First-principles data

Co3GaC [#221] by DFT (PBEsol) -> lowest optical phonon at the zone centre (negative if imaginary) 165.4 cm⁻¹
Ti2Mo2N3 [#139] by DFT (PBEsol) -> density of states within about 0.2 eV of the Fermi level 0.383 states/eV per atom
C6H4ClNO [#4] by r²SCAN+D4 (remark: doubtful) -> electron effective mass 4.21 m_e
PbHg4Se2Te3 [I-4m2] by r2SCAN meta-GGA -> formation energy -0.20 eV/atom
As4SO7 [P-1] by MACE-MPA-0+D3(BJ) (machine-learned potential) -> bulk modulus 15 GPa
TiCoAl2 [#123] by DFT (PBEsol) (remark: without LO-TO splitting) -> highest zone-center phonon 362 cm-1
Cu2InGa4 [#12], -3% biaxial strain parallel to (100) by DFT (PBEsol) -> volume 16.5 Å³/atom
CoNi3Cu4 [P4mm] by EAM (force field) -> elastic constant C44 96.64 GPa, Poisson's ratio (Hill average) 0.290, longitudinal speed of sound in a polycrystal 5.049 km/s, transverse speed of sound in a polycrystal 2.748 km/s, elastic Debye temperature 405.4 K
NbWS2Se2 [#6], (001) biaxial strain, ε_∥ = +1.6%, ε_⊥ = 0 by v2-sregTM -> density of states within about 0.4 eV of the Fermi level 0.364 states/eV per atom
wolframite InTaO4 [#13] by DFT (PBEsol) -> formation energy -2.44 eV/atom
Sc2VPO8 [I-4m2] by DFT (PBEsol) -> calculated smallest direct gap 2.848 eV [experimental value: ScV0.5P0.5O4 (alloy, I41/amd): band gap = 3.46 eV (295 K, diffuse reflectance)]
LaMn2SiN [#63] by r2SCAN meta-GGA -> onset of strong absorption (10 per μm) 0.862 eV, reflectance at 589 nm 47.02 %, refractive index at 589 nm 3.390, extinction coefficient at 589 nm 2.514, refractive index at 193 nm 1.887, extinction coefficient at 193 nm 1.775
W3MoS8 [#44], under an applied pressure of 2 GPa by rev-vdW-DF2 -> calculated smallest direct gap 1.492 eV [experimental value: Mo0.25W0.75S2 (alloy, P63/mmc): band gap = 2.27 eV (1 layer, 300 K, scanning tunnelling spectroscopy)]
HgCdS2 [#160] by r2SCAN meta-GGA -> volume 25.8 Å³/atom
Fe2Co7Pt3 [Cm], -1% biaxial strain in the (001) plane by EAM (force field) -> energy relative to the unstrained cell 2.386 meV/atom, mean in-plane stress, positive in tension -3.275 GPa
FeCoSn [#194] by EV93 -> magnetic moment 1.10 μB/atom [experimental value: saturation moment per atom = 0.8567 μB (polycrystal, 5 K, SQUID magnetometry)]
Ni7PtSn8 [#164], -0.75% [1-100] uniaxial strain by HSE06 hybrid DFT -> density of states within about 0.4 eV of the Fermi level 0.344 states/eV per atom, energy relative to the unstrained cell 0.307 meV/atom, uniaxial stress, positive in tension -0.793 GPa
RaPdCl6 [#166] by BEEF-vdW -> elastic constant C13 13.80 GPa, elastic constant C33 56.93 GPa, elastic constant C44 10.48 GPa, Poisson's ratio (Hill average) 0.308, longitudinal speed of sound in a polycrystal 2.608 km/s, transverse speed of sound in a polycrystal 1.373 km/s
Ba2SnBi2 [#36] by HSE06 hybrid DFT -> calculated smallest direct gap 0.595 eV
BaIrBi2 [#63] by DFT (PBEsol) -> volume 29.3 Å³/atom
C4H12P10S8 [#2], under an applied pressure of 2 GPa by HSE06+D3 -> calculated smallest direct gap 1.268 eV, hole mass (harmonic mean over directions) 0.742 m_e
CoCuAg [#107], under an applied pressure of 8 GPa by DFT (PBEsol) -> magnetic moment 0.52 μB/atom
C16H16N2Te4 [#2] by HISS -> calculated band gap 1.21 eV
CuScF4 [#215], under an applied pressure of 4 GPa by HSE06 hybrid DFT -> calculated band gap 3.12 eV
ZrNbVN3 [#44] by rSCAN -> magnetic moment 0.28 μB/atom
InMnVF6 [#149] by r2SCAN meta-GGA -> calculated band gap 0.00 eV
W2Mo2Se3Te5 [Cm], at 2 GPa by evGW0@r²SCAN -> calculated band gap 1.06 eV
AsCl5 [C2/m] by PET-OMAD-S+D3(BJ) (machine-learned potential) -> volume 24.8 Å³/atom
Li2SiS2Se [#44] by HSE06 hybrid DFT -> calculated band gap 3.04 eV
Ga2GeN [#194] by DFT (PBEsol) -> volume 13.8 Å³/atom
Au3InBi [P3m1] by PET-OMat-S (machine-learned potential) -> formation energy -0.06 eV/atom
Sr2BiSbO4BrCl [Pm] by MGGAC -> calculated smallest direct gap 4.521 eV